DFT results

Formula, Symmetry, System, Method, Remark, Volume [Å³ per atom], lab value
VIr5, Cmmm, -, MACE-MPA-0 (machine-learned potential), -, 14, -
SrNiGa6, P4/mmm, -, DFT (PBEsol), -, 18, -
NbRu2Al, P4/mmm, P4/mmm atomic arrangement with 33% mixed pairs, PET-OMat-S (machine-learned potential), -, 15, NbRu2Al (Fm-3m): volume 14.43 Å³/atom (diffraction)
C6H10INO2, P-1, at 8 GPa, r2SCAN+rVV10, -, 8, "C6H10INO2 (P-1) at ambient pressure: volume 10.57 Å³/atom (293 K, diffraction)"
Nb3VCr2Co2, Cmmm, -, DFT (r2SCAN), -, 14, -
Zr3Se2Te4, P-3m1, -0.75% biaxial strain in the (0001) plane, rVV10, -, 29, -
Ag2Rh5, I4/mmm, -, DFT (PBEsol), -, 14, -
KBaHgSb, P4_2/mmc, -, DFT (PBEsol), -, 34, -
YSb2, P4/nmm, -, HSEsol, -, 27, -
NbMo2S3Se3, P3m1, -, rev-vdW-DF2, -, 19, -
PbZrO3 (lead zirconate), R-3, +0.5% uniaxial strain parallel to [0001], DFT (PBEsol), doubtful: it relaxed to a cell whose proportions differ from the given one's by over 8%, 16, "unstrained PbZrO3 (Pbam): volume 14.27 Å³/atom (100 K, diffraction)"
C12H14Cl2N2O8, P-1, -, SevenNet-l3i5+D3(BJ) (machine-learned potential), -, 9, "volume 10.17 Å³/atom (120 K, diffraction)"
CuHf2Sb3, P-4m2, -, DFT (PBEsol), -, 21, volume 22.03 Å³/atom (diffraction)
MgPb3Se2Te2, R3m, "(10-10) biaxial strain, ε = -2%", GFN1-xTB (tight binding), -, 26, -
LaZn3O4, Pm-3n, -, hybrid DFT (HSE06), -, 13, -
FePb2SeTe2, C2/m, -, DFT (PBEsol), "doubtful: the cells may differ in a second way, such as a distortion that only some of them made, so their differences needn't come from the stated change", 28, -
BaAl2NbO6, I-42m, -, MACE-MPA-0 (machine-learned potential), -, 11, -
Ca7Bi3O2, I4/mmm, -, PET-OMat-S (machine-learned potential), -, 26, -
C12H12N2Te2, P-1, +2.4% uniaxial strain parallel to [001], rVV10, -, 11, "unstrained C12H12N2Te2 (P-1): volume 11.63 Å³/atom (93 K, diffraction)"
MnPt6Ni, P4/mmm, -, DFT (LDA), -, 14, -
Rb2SCl4Br2, I4/mmm, -, DFT (r2SCAN), -, 29, -
CrN, P63/mmc, -2% uniaxial strain along [1-100], MACE-MPA-0 (machine-learned potential), -, 8, unstrained CrN (Fm-3m): volume 8.92 Å³/atom (diffraction)
Ta2WVSe8, P3m1, -, rev-vdW-DF2, -, 21, -
W6Cu7, R-3m, +3% uniaxial strain parallel to [1-100], EAM (force field), -, 14, -